DFT results

Task: estimate the BLYP result for PdCu (R-3m) (at 6 GPa).
Answer: average volume per atom 14.1 Å³/atom
Experiment gives PdCu (Pm-3m) at ambient pressure a volume of 13.34 Å³/atom (diffraction).

Task: estimate the RPA@r2SCAN result for CFN (Imm2).
Answer: E$_f$ -0.01 eV/atom

Q: What does HSE06 hybrid DFT give for GeSi2 (P6222)?
A: The DOS near E$_F$ (about ±0.2 eV) is 0.326 states/eV per atom.

Q: What does Stillinger-Weber (force field) give for Cd$_5$SeTe$_4$ (I$\bar{4}$)?
A: The wavenumber of the lowest-lying optical phonon at the Brillouin zone centre (negative if imaginary) is 73.23 cm-1.

Task: estimate the SevenNet-0 (machine-learned potential) result for PbSe$_6$Zn$_5$ (P3m1).
Answer: Voigt–Reuss–Hill shear modulus 13.89 GPa, E$_{Hill}$ 38.12 GPa, elastic stiffness coefficient c$_{11}$ 75.63 GPa, elastic stiffness coefficient c$_{12}$ 38.33 GPa, elastic stiffness coefficient c$_{13}$ 32.20 GPa and elastic stiffness coefficient c$_{33}$ 90.97 GPa

Q: What does r2SCAN meta-GGA give for CaNiO (P4$_2$/mmc)?
A: The Voigt–Reuss–Hill shear modulus is 53.17 GPa, the E$_{Hill}$ is 136.6 GPa, the elastic stiffness coefficient c$_{11}$ is 285.5 GPa, the elastic stiffness coefficient c$_{12}$ is 58.67 GPa, the elastic stiffness coefficient c$_{13}$ is 45.35 GPa and the elastic stiffness coefficient c$_{33}$ is 137.9 GPa.

Q: What does DFT (PBEsol) give for Al$_4$Co$_2$CuRh (R$\bar{3}$m)?
A: The DOS near E$_F$ (about ±0.2 eV) is 0.587 states/eV per atom.

Task: estimate the SevenNet-l3i5+D3(BJ) (machine-learned potential) result for delafossite CuInO2 (R-3m) (-1.5% uniaxial strain along [1-100]).
Answer: wavenumber of the lowest-lying optical phonon at the Brillouin zone centre (negative if imaginary) 119.8 cm-1